Computed values

Calculations on a sheet of TiS2 with DFT-PBEsol yield a calculated band gap of 0.67 eV. With r2SCAN+rVV10, we obtain for BiSbTe3 [R3m] a calculated band gap of 0.23 eV. With rev-vdW-DF2, we obtain for a sheet of tin rhenium sulfide SnReS4 a calculated band gap of 0.00 eV. With DFT-PBE, we obtain for the yttrium lutetium tantalum oxide YLuTa2O8 [P2] a calculated band gap of 4.19 eV. Calculations on InAs [Pa-3] with DFT (r2SCAN) yield a calculated band gap of 0.00 eV. As measured, InAs (F-43m) has a band gap of 0.35 eV (bulk). Calculations on the (10-10) face of 2H-carborundum (H-terminated 13.4 Å slab) with DFT-PBE yield a calculated band gap of 2.63 eV. In the lab, bulk SiC (2H, P63mc) shows a band gap of 3.33 eV (indirect). Calculations on InGaScAlO6 [R3] with DFT-PBE yield a calculated band gap of 3.32 eV. Calculations on a sheet of Hg2Sb2Se5S with HSE06@PBE yield a calculated band gap of 1.39 eV. Calculations on the manganese bismuth telluride MnBi2Te4 [R-3m] with r2SCAN+rVV10 yield a calculated band gap of 0.51 eV. Experimentally, it has a band gap of 0.17 eV (single crystal, 30 K, infrared interband onset). Calculations on the (110) face of MoPt2-type VPt2 [Immm] (8.9 Å slab) with DFT-PBE yield a calculated band gap of 0.00 eV. With DFT (r2SCAN), we obtain for the copper thallium telluride Cu2TlTe2 [I4/mmm] a calculated band gap of 0.00 eV. With HSEsol, we obtain for monoclinic lithium metazirconate [C2/c] a calculated band gap of 5.48 eV. Measurements on it find a smallest direct gap of 5.5 eV (powder, UV-vis diffuse reflectance). Calculations on the (110) surface of β-cristobalite SiO2 [I-42d] (7.1 Å film) with PBE+D4 yield a calculated band gap of 4.30 eV. When bulk SiO2 (phase not stated) is measured, the band gap is 9.0 eV (300 K). With PBE+D3(BJ), we obtain for the (11-20) face of Zn2SSe [R3m] (7.8 Å slab) a calculated band gap of 2.24 eV. With PBE0@PBE, we obtain for ZrSiC2 [P63mc] a calculated band gap of 2.22 eV. With vdW-DF-C09, we obtain for Fe2CoNi [P4/mmm] a calculated band gap of 0.00 eV. With HSE06@PBE, we obtain for the (10-10) face of wurtzite magnesium telluride (15.8 Å slab) a calculated band gap of 3.27 eV. As measured, bulk MgTe (β, wurtzite, P63mc) has a band gap of 3.49 eV (direct). Calculations on monoclinic InGaO3 [C2/m] with DFT-PBEsol yield a calculated band gap of 1.60 eV. Measurements on it find a band gap of 3.3 eV (β-Ga2O3 type, approximate). With HSE06@PBE, we obtain for magnesium dibromide [C2/m] a calculated band gap of 5.55 eV. Measurements on MgBr2 (P-3m1) find a band gap of 8.2 eV. Calculations on the (010) face of Ni2GeSi [Pmc21] (16.8 Å slab) with DFT (LDA) yield a calculated band gap of 0.00 eV. Calculations on β-beryllia with HSEsol yield a calculated band gap of 8.96 eV. Experimentally, BeO (wurtzite, P63mc) has a band gap of 10.6 eV. With DFT-PBEsol, we obtain for In2GaP2As [Imm2] a calculated band gap of 0.33 eV. With DFT-PBE, we obtain for a (001) film of Pd-Al compound PdAl (thickness ~7 Å, Ge replacing the outermost Al atoms) a calculated band gap of 0.00 eV. With HSE06@PBE, we obtain for the (100) face of bismuth oxysulphide [I4/mmm] (7.6 Å slab) a calculated band gap of 2.44 eV.